Calculations on the (021) surface of CsSmMnSe3 (Cmcm) (ending in half a plane of Sm over Se, from the bulk band edges) with r²SCAN+rVV10 (remark: 4f levels left out) yield an ionization energy of 4.1 eV. Calculations on the (100) face of C₂H₈Cl₂CuN₄ (C2/c) (terminated by CuNCl over N, from the bulk band edges) with HSE06 yield an ionization energy of 7.5 eV. Calculations on the (01-18) face of ordered Hg₀.₅Cd₀.₅S (R3m) (terminated by HgCdS₂ over HgCdS₂, from the bulk band edges) with HSE06 yield an ionization energy of 6.3 eV. With r²SCAN+rVV10, we obtain for the (010) face of AgC₂S₂O₆F₆ (silver(II) triflate) (P-1) (terminated by O over F, from the bulk band edges) an ionization energy of 8.2 eV. With HSE06, we obtain for the (10-11) surface of NaLi3BaB6O12 (R-3) (ending in O over Li, B, O, O and 2 O, from the bulk band edges) an ionization energy of 7.8 eV. Calculations on the (100) face of CaLu₂O₄ (Pnma) (terminated by Ca over O, from the bulk band edges) with HSE06 yield an ionization energy of 5.3 eV. Calculations on the (0001) face of Mg₃Nb₆O₁₁ (P-3m1) (terminated by Mg over Mg and 3 O, from the bulk band edges) with HSE06 yield an ionization energy of 4.0 eV. Calculations on the (110) face of Cu₃TaTe₄ (copper tantalum telluride) (P-43m) (terminated by a half-occupied layer of Cu₂Te₂ over CuTaTe₂, from the bulk band edges) with r²SCAN+rVV10 yield an ionization energy of 4.6 eV. Calculations on the (100) face of cubic perovskite rubidium cadmium fluoride (terminated by RbF over CdF₂, from the bulk band edges) with HSE06 yield an ionization energy of 7.1 eV. With HSE06, we obtain for the (101) face of BaCuSF (barium copper sulfur fluoride) (P4/nmm) (terminated by S over CuF, from the bulk band edges) an ionization energy of 4.4 eV. Calculations on the (130) face of C₁₀H₈N₆Se₂Zn (Cmce) (terminated by H over HSe, C₂H (out of C₄H₂N), N, C, C₂HN (out of C₄H₂N), H, N, Zn, N and HSe, from the bulk band edges) with HSE06 yield an ionization energy of 6.5 eV. With r²SCAN, we obtain for the (11-20) face of Ba₂Zn₂O₂TeSe (P3m1) (terminated by Ba₂Zn₂O₂TeSe over Ba₂Zn₂O₂TeSe, from the bulk band edges) an ionization energy of 3.9 eV. With HSE06, we obtain for the (100) face of Eu₂GeB₂O₈ (Pbcn) (terminated by O over B, from the bulk band edges) an ionization energy of 7.9 eV. Calculations on the (010) face of ordered Hg₀.₅Cd₀.₅Te (Pmn2₁) (terminated by CdTe over CdTe, from the bulk band edges) with r²SCAN+rVV10 yield an ionization energy of 5.3 eV. Calculations on the (001) surface of Cu3V2O8 (P21/c) (ending in O (out of VO) over O, V (out of VO) and Cu, from the bulk band edges) with r²SCAN yield an ionization energy of 8.0 eV. With r²SCAN, we obtain for the (110) face of V₂O₅ (vanadium(V) oxide) (Fdd2) (terminated by O over O and V, from the bulk band edges) an ionization energy of 9.0 eV. With HSE06, we obtain for the (11-1) face of HfSi₂O₆ (C2/c) (terminated by O over Si, from the bulk band edges) an ionization energy of 9.6 eV. Calculations on the (20-1) face of C₁₄H₁₀HgN₆S₂ (C2/c) (terminated by H (out of CH₂) over H (out of CH), a half-occupied layer of C, a half-occupied layer of C, HN, a half-occupied layer of C, a half-occupied layer of C, CHNS, C (out of CH), CH (out of CH₂), 2 N, CH₂, CH, H (out of CHNS) and 2 C, from the bulk band edges) with r²SCAN+rVV10 yield an ionization energy of 6.5 eV. Calculations on the (101) surface of BaPr2MnS5 (I4/mcm) (ending in half a plane of S over S and Pr, from the bulk band edges) with HSE06 (remark: 4f levels left out) yield an ionization energy of 6.0 eV. Calculations on the (11-20) surface of Rb2PbCr2O8 (R-3m) (ending in 2 O over Rb2PbCr2O4, from the bulk band edges) with r²SCAN yield an ionization energy of 7.1 eV. Calculations on the (30-1) face of ordered Cd₀.₅Zn₀.₅S (Cm) (terminated by Cd₂Zn₂S₃ over S, from the bulk band edges) with HSE06 yield an ionization energy of 6.7 eV. Calculations on the (010) surface of LiAuS (Fddd) (ending in S over half a plane of Li and 2 Au, from the bulk band edges) with r²SCAN yield an ionization energy of 5.6 eV. Calculations on the (010) surface of TiVO4 (Cm) (ending in TiVO4 over TiVO4, from the bulk band edges) with r²SCAN+U yield an ionization energy of 5.8 eV. Calculations on the (100) surface of Ba3Ti4O9 (C2) (ending in Ba over Ti, from the bulk band edges) with r²SCAN+U yield an ionization energy of 2.3 eV. Calculations on the (100) face of NaCl-type potassium hydride (terminated by KH over KH, from the bulk band edges) with HSE06 yield an ionization energy of 4.6 eV. With HSE06, we obtain for the (10-12) face of CaMg₂Sb₂ (P-3m1) (terminated by Sb over Mg, from the bulk band edges) an ionization energy of 4.5 eV. Calculations on the (110) face of GeSb₂Te₄ (GST124) (Pbam) (terminated by Sb over 2 Te, from the bulk band edges) with HSE06 yield an ionization energy of 4.5 eV. Calculations on the (001) surface of Ni3Sn(PO4)4 (Pm) (ending in O over P, O, 2 O, Ni, Ni, 2 O, O, P, O, O, P, O, 2 O and Sn, from the bulk band edges) with r²SCAN (remark: The electron affinity lies outside the usual range, so it may be wrong) yield an ionization energy of 9.0 eV. When GaSe (P-6m2) is measured, the ionisation energy is 5.4 eV (ultraviolet photoemission in ultrahigh vacuum). With HSE06, we obtain for the (0001) face of epsilon-gallium selenide (terminated by Se over Ga, from the bulk band edges) an ionization energy of 5.5 eV. Calculations on the (101) face of Bi₂Cu₂O₂TeS (P4mm) (terminated by Te over O, from the bulk band edges) with HSE06 yield an ionization energy of 5.2 eV. With HSE06, we obtain for the (001) surface of Ag2Al2TeSe3 (C2) (ending in Se over Al, from the bulk band edges) an ionization energy of 6.3 eV. With r²SCAN+rVV10, we obtain for the (01-1) face of C₂H₇GdO₈S (P-1) (terminated by H (out of HO) over H (out of GdC₂H₂O₂), O, O, H, H, H, GdC₂HO₂ (out of GdC₂H₂O₂), O (out of HO) and O, from the bulk band edges) an ionization energy of 6.5 eV.